Calculated properties

formula	space group	case	measured	functional	result
LiIn$_2$GaAs$_2$Se$_2$	P-4m2, #115	-	-	r²SCAN+rVV10	net spin moment 0.00 μ_B/atom
Ca4Al6O13	I-43m	temperature: 300	-	Boltzmann equation in PET-MAD, on a structure that the potential relaxed and DFT didn't	average lattice thermal conductivity at room temperature from the Boltzmann transport equation with a machine-learned potential 5.19 W m-1 K-1; largest eigenvalue of the κ$_l$ tensor at room temperature (MLIP + BTE) 5.19 W m-1 K-1; smallest principal value of the MLIP-based BTE lattice thermal conductivity tensor at room temperature 5.19 W m-1 K-1; highest-to-lowest directional ratio of lattice thermal conductivity κ$_l$ at room temperature obtained by solving the BTE with a machine learning potential (MLP) 1.00; average isotopically pure lattice thermal conductivity at room temperature (BTE, machine-learning potential) 5.20 W m-1 K-1; average phonon linewidth as a percentage of frequency at room temperature from a BTE calculation with a machine learning potential (MLP) 1.61 %
BaSr$_3$Hf$_4$Ge$_4$O$_{20}$	P2, #3	temperature: 300	-	HSE	c-axis κ$_l$ at room temperature obtained by solving the BTE at the HSE06 level 1.97 W m-1 K-1
monoclinic InGaAl2Bi3As	Cm	-	-	r²SCAN, with independent particles	film k at 365 nm 2.53; 365 nm refractive index (RI) of the film 4.01
rhombohedral AsNaS2Sc2	R3m	-	-	r²SCAN	theoretical VBM–CBM gap 0.48 eV
ScAl$_{16}$N$_{17}$	Cmc2$_1$, #36	-	-	r²SCAN, for one domain at 0 K	abs(d$_{33}$) 6.5 pC/N
Zn2SnSeSCl4	Pcca	-	-	HSE	theoretical VBM–CBM gap 2.31 eV
CuGaGe$_2$P$_4$	I-4, #82	-	-	r²SCAN+rVV10	bulk modulus K 94 GPa
BiSb$_2$As	R3m, #160	-	-	r²SCAN+rVV10, from the Fermi surface	mean plasma frequency 1.71 eV
CdZn$_3$Se$_4$	I-42m, #121	-	-	r²SCAN+rVV10	density 5.45 g cm⁻³; E$_{hull}$ (compound itself excluded from the hull) 7 meV per atom; atomisation energy per atom 2.94 eV/atom
Y2N	R-3m	-	-	r²SCAN	phonon-limited resistivity along the most conductive direction at room temperature 34.97 μΩ cm
SrSi$_2$ (strontium disilicide)	P4$_2$/mmc, #131	-	SrSi2 (P4132): band gap 0.04 eV (infrared optical conductivity)	r²SCAN	theoretical VBM–CBM gap 0.00 eV
GaGe	R-3m, #166	nonmagnetic calculation	-	r²SCAN	density 5.09 g cm⁻³; atomisation energy per atom 3.20 eV/atom; density of states at the Fermi level 0.402 per eV per atom
LiVS$_2$ (lithium vanadium disulfide)	R3m, #160	-	-	r²SCAN	largest atomic magnetic moment 1.24 μ_B; μ_0M_s 0.00 T; energy advantage of parallel spin alignment over the best alternative arrangement -83 meV per magnetic atom
RbBaTiNbO6	R3m	-	-	HSE	theoretical VBM–CBM gap 3.92 eV
AlSi$_3$C$_3$N	R3m, #160	-	-	G₀W₀@r²SCAN	theoretical direct QP gap (G₀W₀+SOC) 3.77 eV; theoretical G₀W₀+SOC gap difference E$_g$(direct) − E$_g$(fundamental) 1.11 eV
Sr$_2$CdBi$_2$ (0 1 0) surface	Cmc2$_1$, #36	-	-	r²SCAN+rVV10	E$_{surf}$ 0.66 J m⁻²
TiMnCo$_4$Zn$_2$ (0 0 1) surface	P4/mmm, #123	-	-	GGA-PBEsol	E$_{surf}$ 2.65 J m⁻²
SrCa$_3$Al$_2$Ge$_2$O$_{12}$ (10-17) surface	R3m, #160	-	-	r²SCAN+rVV10	E$_{surf}$ 1.35 J m⁻²
Mg$_3$In$_2$As$_4$	P-3m1, #164	temperature: 300	-	Boltzmann equation in PET-MAD, on a structure that the potential relaxed and DFT didn't	off-diagonal share of the lattice thermal conductivity at room temperature in an MLIP-based BTE calculation 15.01 %; 4-phonon scattering normalised by total scattering for heat-transporting modes at room temperature (phonon Boltzmann equation, MLFF) 20.3 %; phonon mean free path at 50% cumulative lattice thermal conductivity at room temperature (BTE, machine-learning potential) 6.9 nm; BTE-calculated a-axis lattice thermal conductivity κ$_L$ at room temperature using a machine learning potential (MLP) 1.71 W m-1 K-1; κ$_L$ along b at room temperature (BTE, MLIP) 1.71 W m-1 K-1; c-axis lattice thermal conductivity at room temperature from the Boltzmann transport equation with a machine-learned potential 0.57 W m-1 K-1
(NH$_3$OH)N$_5$·2H$_2$O	P2$_1$/c, #14	-	volume 9.18 Å³/atom (173 K, diffraction)	HSE06+D3	average volume per atom 9.1 Å^3/atom
Y$_2$Ti$_2$O$_7$ (yttrium dititanate)	P-1, #2	-	Y2Ti2O7 (Fd-3m): volume 11.70 Å³/atom (293 K, diffraction)	r²SCAN	average volume per atom 12.0 Å^3/atom
Tl$_2$BaO$_4$	P2$_1$/m, #11	-	-	r²SCANh	electronic part of the relative permittivity (ε$_{el}$) 4.65; frequency of the lowest Γ-point optical mode 45 1/cm; highest Γ-point phonon frequency including LO–TO splitting 502 1/cm
MnFeSi$_4$	Cmce, #64	-	-	r²SCAN	average volume per atom 12.6 Å^3/atom